First-principles data

Crystal	Symmetry	Theory	Calculated band-gap energy [eV]	measured
SrI2	Pnma, #62	HSE06	4.4	-
La2Ti2SiO9	C2/m	DD-r²SCANH with spin-orbit coupling	5.0	-
alpha-BiB3O6	C2	HSE06	5.1	band gap = 4.55 eV (single crystal)
BaPt	P63/mmc, #194	HSE06	0.0	-
orthorhombic perovskite KCaCl3	-	HSE06	7.1	-
AuCrS2	R-3m, #166	HSE06	1.9	-
VSBr3	Cmm2, #35	r²SCAN+U+rVV10	0.0	-
FeOCl·H2O	Aem2, #39	r²SCAN+rVV10	2.1	-